First-principles data

monoclinic potassium niobium sulfide (K3Nb2S11) [C2/c, no. 15]; HSE; calculated smallest direct gap 2.369 eV
GaB3N2P2, sheet; DFT-LDA; calculated smallest direct gap 2.031 eV
monoclinic ZrTeSe4 [C2/m, no. 12], -3% biaxial strain parallel to (100); evGW0@r²SCAN; calculated smallest direct gap 1.009 eV
hexagonal indium gallium sulfide (InGaS3) [P61, no. 169], pressurized to 4.5 GPa; M08-SO; calculated smallest direct gap 5.287 eV; vs experiment: InGaS3 (P61) at ambient pressure: band gap 2.73 eV (imaging spectroscopic ellipsometry)